{"compound": "strontium titanium bismuth selenide (Sr2TiBiSe6)", "space_group": "R-3, no. 148", "method": "AM05", "theoretical E_gap [eV]": 0.0}
{"compound": "dibismuth tritelluride (Bi2Te3)", "space_group": "C2, no. 5", "experiment": "Bi2Te3 (R-3m): optical gap = 0.2 eV (infrared transmission and reflection)", "method": "HSE12", "theoretical E_gap [eV]": 1.0}
{"compound": "C10H6Br2AgI4N2", "space_group": "P-1", "system": "at 1 GPa", "method": "HSE06+D3(BJ)", "theoretical E_gap [eV]": 0.0}
{"compound": "copper cadmium aluminum telluride (CuCd2AlTe4)", "space_group": "I-42m, no. 121", "method": "hybrid DFT (HSE06)", "theoretical E_gap [eV]": 1.8}